Calculated properties

1. α-cristobalite SiO2 (P41212): DFT-LDA E_f -3.0 eV atom⁻¹ [experimental value: formation enthalpy = -908.3 kJ/mol, or -3.138 eV/atom (298 K)]
2. Co3Ni2Si10 (R-3m, no. 166): DFT-LDA E_f -0.6 eV atom⁻¹